In the lab, ZrO2 (tetragonal, P42/nmc) shows a refractive index of 2.05 (film, visible region, approximate). In the lab, unstrained ZrO2 (tetragonal, P42/nmc) shows an electronic permittivity of 4.9 (average over directions). PBE gives t-ZrO₂ (-3.6% isotropic strain within the (110) plane) a lowest optical phonon at the zone centre (negative if imaginary) of 128.6 cm⁻¹, a mean electronic relative permittivity of 5.588 and a long-wavelength refractive index (mean over directions) of 2.364.
RPBE predicts that Al2 In1 N4 Y1 in P4̄2m has a formation energy of -0.75 eV/atom.
GW (G0W0 from PBE) predicts that ilmenite-type LiAsO₃ (-1.6% isotropic strain within the (0001) plane) has a calculated band gap of 6.55 eV.
PBEsol gives a two-dimensional (2D) nanosheet of Ga4 In2 S3 Se3 (uniaxially strained by +6% along a shortest lattice vector, transverse dimensions unchanged) a mean distance to the nearest neighbour of 2.424 Å, a height between the outermost atoms of 4.837 Å and a longest distance from Ga to its first shell of neighbours of 2.606 Å.
PBE gives Al3 Ga3 N1 P5 in Pmm2 (same cell size and shape as Ga₃Al₃NAs₅) a mean distance to the nearest neighbour of 2.384 Å and a mean distance from the P site to its 4 nearest neighbours of 2.441 Å.
PBE predicts that RuCoIr in I4mm (remark: doubtful: it includes the strain energy of another functional's geometry) has a formation energy of 0.09 eV/atom.
PBEsol gives S4 Sn1 V1 in Cmmm (pressurized to 1.5 GPa) a lattice constant a of 7.987 Å, a lattice constant b of 8.018 Å, a lattice constant c of 3.723 Å, a density of 4.150 g/cm³, a mean distance to the nearest neighbour of 2.365 Å and a shortest distance from S to its first shell of neighbours of 2.329 Å.
AM05 predicts that a two-dimensional (2D) nanosheet of C2 Cu1 N2 Te2 (remark: doubtful) has a work function of 4.27 eV.
Experiment gives WSSe (P3m1) a highest zone-centre phonon of 422 cm⁻¹ (film, 1 layer, 10 K, Raman). GFN1-xTB (tight binding) gives 2H-WSSe in P6₃mc (+1.5% [11̄00]/[112̄0] shear strain) (remark: without LO-TO splitting) a highest zone-center phonon of 419 cm-1.
SevenNet-0 (machine-learned potential) gives Al1 As1 In2 P2 in P3m1 (+3% isotropic strain within the (0001) plane) a volume of 26.4 Å³/atom.
r2SCAN gives Mn1 O3 Zr1 in R3c (-3% isotropic strain within the (0001) plane) (remark: doubtful) an electron effective mass of 1.67 m_e.
PW91 gives Co1 Fe2 Pt2 Ru3 in Pmm2 (same cell size and shape as Fe₂CoPt₂Ni₃) a calculated band gap of 0.00 eV.
PBEsol gives Al3 Ga4 N7 in R3m a volume of 11.0 Å³/atom.
When In2O3 (R-3c) is measured, the volume is 12.61 Å³/atom (diffraction). RPBE gives corundum-type In₂O₃ a volume of 13.9 Å³/atom.
MACE-MPA-0 (machine-learned potential) predicts that Sr3GeSe in P3m1 has a formation energy of -0.87 eV/atom.
LDA gives Al1 In2 N6 Sc3 in C2/m (-1.5% isotropic strain within the (001) plane) (remark: doubtful) a hole mass (harmonic mean over directions) of 0.464 m_e.